Calculated properties

| formula | space group | functional | remark | result | measured |
|---|---|---|---|---|---|
| NaH$_2$BS$_3$O$_{12}$ | C2, #5 | r2SCAN+rVV10 | - | calculated density 1.99 g/cm³; energy above the lowest-energy combination of other phases 33 meV atom⁻¹; crystal binding energy relative to isolated atoms 4.48 eV atom⁻¹ | - |
| Co$_5$Ni$_3$B$_7$ (cobalt nickel boride) | Pmm2, #25 | r2SCAN | - | E$_f$ -0.24 eV atom⁻¹ | - |
| Sc$_4$N$_2$S$_3$ | C2/m, #12 | r2SCAN | without LO-TO splitting | highest phonon wavenumber at q = 0 (without LO–TO splitting) 733 cm⁻¹ | - |
| Li3CaVN3 | R-3 | HSE06 | - | calculated E$_g$ (direct) 3.66 eV | - |
| PtSnTe (platinum tin telluride) | Pca2$_1$, #29 | HSE06 | - | calculated energy gap 0.17 eV | - |
| CrF$_2$ (chromous fluoride) | C2/m, #12 | PBE | - | cell volume per atom 13.6 A^3/atom | CrF2 (P21/c): volume 12.96 Å³/atom (diffraction) |
| Cs$_2$Ca$_2$TeO$_6$ | C2/m, #12 | HSE06 | - | calculated energy gap 4.40 eV | - |
| NaGdTe$_2$ (sodium gadolinium telluride) | R$\bar{3}$m, #166 | r2SCAN | - | calculated density 5.60 g/cm³; energy above the lowest-energy combination of other phases -102 meV atom⁻¹; crystal binding energy relative to isolated atoms 3.97 eV atom⁻¹ | - |
| As$_2$Se$_2$S | Cmc2$_1$, #36 | optB88-vdW | - | cell volume per atom 26.9 A^3/atom | - |
| MgCuGe (magnesium copper germanide) | Pnma, #62 | r2SCAN | - | E$_f$ -0.17 eV atom⁻¹ | - |
| Ba$_2$CuWO$_6$ (barium copper tungsten oxide) | I4/m, #87 | PBE | - | cell volume per atom 13.9 A^3/atom | volume 13.37 Å³/atom (diffraction) |
| Tb$_7$MnI$_{12}$ (terbium manganese iodide) | R$\bar{3}$, #148 | r2SCAN+rVV10 | - | E$_f$ -1.35 eV atom⁻¹ | - |
| CoFeSe4 | P21/c | r2SCAN+rVV10 | - | E$_f$ -0.32 eV atom⁻¹ | - |
| TiMn$_6$Ga$_2$Ge$_4$ (titanium manganese gallium germanide) | P6/mmm, #191 | r2SCAN | - | magnetization M 0.96 μB per atom | - |
| Sr$_2$C$_2$S | P4/nmm, #129 | r2SCAN | - | calculated density 3.39 g/cm³; energy above the lowest-energy combination of other phases 16 meV atom⁻¹; crystal binding energy relative to isolated atoms 5.41 eV atom⁻¹ | - |
| NbVNi2Sn2 | P63/mmc | r2SCAN | - | E$_f$ -0.19 eV atom⁻¹ | - |